At the HSE06 level, TiZnGa2 [P4/mmm, #123] shows a ΔH_f of -0.41 eV per atom.
According to LDA (VWN), La3N2 [R-3m, #166] (same cell size and shape as Y3N2) has a calculated electronic band gap of 0.00 eV.
According to r2SCAN0, Sc2S3 [C2/m] has a calculated minimum direct band gap of 3.479 eV. Experimentally, Sc2S3 (Fddd) has a band gap of 2.8 eV.
At the PBEsol level, HgIn4Sb4S [R3m] shows a ΔH_f of -0.10 eV per atom.
According to PBEsol, K2CdThTe2S2 [P2/m, #10] has a relative permittivity ε_r (electronic contribution, averaged over directions) of 6.018 and a polarization-averaged long-wavelength refractive index of 2.453.
At the r2SCAN+D3(BJ) level, α-tin(II) oxide [P4/nmm, #129] (uniaxial strain ∥ [110]: -3%, transverse dimensions constant) shows an average nearest-neighbor distance ⟨d_NN⟩ of 2.202 angstrom, a shortest O–neighbor distance in the first coordination shell of 2.202 angstrom and a longest O bond length in the first coordination shell of 2.202 angstrom.
At the r2SCAN+SOC level, V6MoRh [Cmmm, #65] shows a ΔH_f of -0.23 eV per atom.
According to PBEsol, BaCuBiTe3 [P2_1/m, #11] (remark: doubtful) has a hole effective mass m_h* harmonically averaged over directions of 0.836 m_0.
At the r2SCAN level, Pd2B [Pnnm, #58] (+2% uniaxial deformation along [001]) shows a lattice parameter a of 4.686 angstrom, a b of 5.095 angstrom, a c-axis length of 3.209 angstrom, a density ρ of 9.693 g cm⁻³, an average nearest-neighbor distance ⟨d_NN⟩ of 2.123 angstrom and a shortest Pd–neighbor distance in the first coordination shell of 2.123 angstrom. Experiment gives Pd2B (Pnnm) a = 4.692, b = 5.127, c = 3.11 Å (diffraction, on the paper's own axes). Experiment gives unstrained Pd2B (anti-CaCl2 type, Pnnm) a density of 9.93 g/cm³ (calculated from lattice constants, X-ray).
At the PET-OMat-S (machine-learned potential) level, MgCdHg3Te5 [R3m] shows an elastic modulus C44 of 11.78 GPa, a ν_H of 0.318, a v_L (polycrystal) of 2.848 km/s, a v_t (polycrystal) of 1.472 km/s and a Θ_D (elastic) of 148.1 K.
At the r2SCAN level, Zn2AlBiO6 [R3] shows a conduction-band effective mass of 0.27 m_0.
According to HSE06, Nb6VAl [Cmmm, #65] has a V/N of 17.0 Å³ per atom.
At the PET-OMAD-S (machine-learned potential) level, calcite-type magnesium carbonate (at 10 gigapascals) shows a bulk modulus B_0 of 158 GPa. When MgCO3 (R-3c) at ambient pressure is measured, the bulk modulus is 114.7 GPa (Brillouin scattering).
At the r2SCAN level, magnesium silicon arsenide (MgSiAs2) [Pna2_1, #33] shows a lattice parameter a of 6.849 angstrom, a b of 8.309 angstrom, a c-axis length of 6.607 angstrom, a density ρ of 3.573 g cm⁻³, an average nearest-neighbor distance ⟨d_NN⟩ of 2.410 angstrom and an average distance between Mg and its 4 nearest neighbours of 2.618 angstrom.
According to OFR2, TiCu2Al3 [P4/mmm] has a V/N of 13.8 Å³ per atom.
At the PBEsol level, In2GeTe4 [C2/m, #12] shows a V/N of 29.7 Å³ per atom.
According to PBEsol, Ga2SnSi3O11 [P1, #1] (remark: doubtful: it includes the strain energy of another functional's geometry) has a ΔH_f of -2.23 eV per atom.
According to r2SCAN, InGeTe2 [R-3m, #166] (-1.5% biaxial strain parallel to (0001)) has a lowest zone-centre optic mode frequency (negative when imaginary) of 53.39 cm⁻¹.
At the PBEsol level, cubic indium mononitride shows a V/N of 15.5 Å³ per atom. In experiments on InN (P63mc), the volume is 15.39 Å³/atom (diffraction).
At the LDA level, CrW3Sb8 [P422] (remark: not the ground state; doubtful: it includes the strain energy of another functional's geometry) shows a ΔH_f of 0.26 eV per atom.
According to PBEsol, Mg3PBrI2 [Pm] has a V/N of 32.4 Å³ per atom.
At the r2SCAN level, Cs3AuBr2 [Immm, #71] shows a largest normal-mode wavenumber at the simulation cell's Brillouin-zone center of 77.73 cm⁻¹.
At the r2SCAN+SOC level, BaCa2S3 [Immm, #71] shows a V/N of 26.6 Å³ per atom.
According to PBEsol, ordered AlP0.25As0.75 [P-4m2, #115] has a bulk modulus B_0 of 76 GPa.
At the PET-OMat-S (machine-learned potential) level, Zr3PtCu2Zn3 [P-62m] (remark: doubtful: it relaxed to a cell whose proportions differ from the given one's by over 8%) shows a V/N of 16.9 Å³ per atom.
According to r2SCAN, K3Ta2AsO9 [P-3m1] has a lowest zone-centre optic mode frequency (negative when imaginary) of 161.1 cm⁻¹, a relative permittivity ε_r (electronic contribution, averaged over directions) of 4.672, a polarization-averaged long-wavelength refractive index of 2.162 and a birefringence (n_e − n_o) of -0.004.
At the BLYP level, Ca2Co3Au [R-3m, #166] shows a net magnetization of 0.59 μ_B/atom.
According to HISS, Sr3SbBr3 [Pm-3m] has a V/N of 37.9 Å³ per atom.
According to r2SCAN, silicon(IV) oxide (SiO2) [I-42d, #122] (+3% uniaxial deformation along [110]) has a static ε_r of 3.7. Experimentally, unstrained SiO2 (phase not stated) has a static permittivity of 3.9.
At the r2SCAN level, TiAl3-type VPd3 (-2% biaxial strain parallel to (001)) (remark: without LO-TO splitting) shows a highest phonon wavenumber at q = 0 (without LO–TO splitting) of 234 cm⁻¹.
According to PBEsol+SOC, L10 TaIr has a Θ_D (elastic) of 327.5 K.
According to HSE06, Fe6ZnGe [P4/mmm, #123] (remark: doubtful: it relaxed to a cell whose proportions differ from the given one's by over 8%) has a V/N of 12.9 Å³ per atom.